First-principles data

Q: What does HSE06+BSE give for tetragonal SrCaCr2O8 (I-4m2, tetragonal)?
A: The binding energy of the lowest Q = 0 exciton is 2.429 eV and the E_X (lowest bright state) is 2.157 eV.

Q: What does SOGGA give for monoclinic Zr4Li (C2/m, monoclinic)?
A: The V/N is 21 Å³/atom.

Task: estimate the TM result for Ruddlesden-Popper K3Zn2F7.
Answer: theoretical band gap E_g 4.1 eV

Q: What does HSE03 give for rhombohedral ordered TiGa0.5Al1.5 (R-3m, rhombohedral)?
A: The second-order elastic constant C44 is 101.4 GPa, the Poisson's ratio (Voigt–Reuss–Hill average) is 0.172, the longitudinal wave speed c_L in a polycrystal is 7.660 km/s, the polycrystalline transverse sound velocity is 4.820 km/s and the elastic Debye temperature θ_D is 631.7 K.

Task: estimate the HSEsol result for orthorhombic NiSi (Pmmn, orthorhombic) ([010], [100] shear strain component = +3.6%).
Answer: DOS within ~0.2 eV of E_F 0.190 states/eV per atom and average Fermi velocity 8.063 10⁵ m/s

Q: What does OFR2 give for NaCl-type HgSe (initial structure: rock salt)?
A: The theoretical band gap E_g is 0.0 eV.
In the lab, HgSe (F-43m) shows a band gap of 0.0 eV (zero-gap material).

Q: What does PET-OMAD-S (machine-learned potential) give for tetragonal ZnPb4S3Se2 (I4/mmm, tetragonal)?
A: The second-order elastic constant C44 is 0.83 GPa and the Poisson's ratio (Voigt–Reuss–Hill average) is 0.350.

Q: What does HSE06 give for cubic HfRhAgSn (F-43m, cubic)?
A: The ΔE_f is -0.5 eV atom⁻¹.

Task: estimate the PBEsol result for trigonal Zr3Ta2AlC2 (P3m1, trigonal).
Answer: ΔE_f -0.5 eV atom⁻¹

Task: estimate the EV93 result for rhombohedral double perovskite Ba2BiTaO6.
Answer: median photon energy of the optical transitions 6.789 eV

Q: What does PET-OMAD-S (machine-learned potential) give for rhombohedral Cu6Si (R-3m, rhombohedral)?
A: The second-order elastic constant C11 is 249.6 GPa, the second-order elastic constant C12 is 118.3 GPa, the second-order elastic constant C13 is 83.76 GPa, the second-order elastic constant C33 is 277.4 GPa and the second-order elastic constant C44 is 24.38 GPa.

Q: What does optB86b-vdW give for tetragonal Ag5Sn2 (P4/mmm, tetragonal)?
A: The V/N is 20 Å³/atom.

Task: estimate the RPA@r2SCAN result for tetragonal CePt2P2 (I4/mmm, tetragonal) (remark: doubtful: it includes the strain energy of another functional's geometry).
Answer: ΔE_f -0.8 eV atom⁻¹

Task: estimate the LDA result for Pb2CdBeSe4 (P3m1) (remark: doubtful: it includes the strain energy of another functional's geometry).
Answer: ΔE_f -0.3 eV atom⁻¹

Q: What does optPBE-vdW give for tetragonal ScTaBi (I4/mmm, tetragonal)?
A: The ΔE_f is -0.2 eV atom⁻¹.

Task: estimate the LDA result for triclinic C16H10ZnN4O2 (P-1, triclinic) (remark: doubtful).
Answer: conduction-band effective mass 4.52 m₀

Task: estimate the PBEsol result for PbAl2ZrO6 (R32).
Answer: V/N 10 Å³/atom

Task: estimate the HSE06 result for orthorhombic KNaMgCdBi2 (Pmm2, orthorhombic).
Answer: V/N 32 Å³/atom

Q: What does r2SCAN give for Ti2Cu3 (P4/nmm) (+1.12% shear strain between [100] and [001])?
A: The mean nearest-neighbor separation is 2.559 Å, the minimum first-shell distance around Cu is 2.520 Å and the longest Cu bond length in the first coordination shell is 3.118 Å.

Q: What does PBEsol give for tetragonal GdSb2 (P4/nmm, tetragonal)?
A: The ρ is 8.213 g/cm3, the mean nearest-neighbor separation is 3.090 Å, the cell length a is 4.219 Å, the c lattice constant is 9.106 Å and the average distance from the Gd site to its 9 nearest neighbors is 3.193 Å.

Task: estimate the r2SCAN result for trigonal Pb2Zn2SSe3 (P3m1, trigonal).
Answer: theoretical minimum vertical band gap 1.728 eV

Q: What does HSE06+D3(BJ) give for 1T-TiSe2 (P-3m1) (at 0.5 GPa)?
A: The second-order elastic constant C33 is 71.21 GPa, the second-order elastic constant C44 is 30.01 GPa and the Poisson's ratio (Voigt–Reuss–Hill average) is 0.193.
Measurements on TiSe2 (P-3m1) at ambient pressure find a C44 of 14.3 GPa. Measurements on TiSe2 (trigonal, P-3m1) at ambient pressure find a C33 of 39 GPa (single crystal, inelastic neutron scattering).

Task: estimate the r2SCAN result for tetragonal Ca2GeO4 (I4/mmm, tetragonal) (under 16 GPa).
Answer: conduction-band effective mass 0.48 m₀

Q: What does DD-RSH-CAM give for rhombohedral CsICl6 (R-3, rhombohedral) (-4.5% biaxial strain parallel to (0001), zero out-of-plane strain)?
A: The onset of the high-absorption region (α ≥ 10/μm) is 4.343 eV, the power reflection coefficient at 589 nm is 13.52 %, the index of refraction at 589 nm is 2.163, the k at 589 nm is 0.000, the index of refraction at 193 nm is 2.739 and the k at 193 nm is 1.057.